Calculated properties

Zn3Bi2 (space group Pn-3m), at 6 GPa by r²SCAN => calculated energy gap 0.00 eV
ordered In0.5Ga0.5N (space group P3m1) by PBEsol+D3(BJ) => calculated energy gap 0.36 eV [experiment: In0.5Ga0.5N (alloy, wurtzite, P63mc): band gap 1.75 eV (film, 295 K, optical absorption)]
PdFePt3Ni3 (space group P-4m2) by GGA-PBE => calculated energy gap 0.00 eV
SrZn2N2 (space group P-3m1) by DFT-LDA => calculated energy gap 0.43 eV [experiment: band gap 1.6 eV (powder)]
In4TeSe2S (space group R3m) by PBE+D3(BJ) => calculated energy gap 0.25 eV
In2Al2NAs3 (space group R3m) by GGA-PBE => calculated energy gap 0.00 eV
WS2, 2D sheet, biaxially strained in plane by +1% by HSE => calculated energy gap 2.26 eV
wurtzite ZnS (space group P63mc), -3% uniaxial strain along [11-20] by GGA-PBEsol => calculated energy gap 2.04 eV [experiment: unstrained ZnS (2H, P63mc): band gap 3.91 eV (2 K, gap at Gamma)]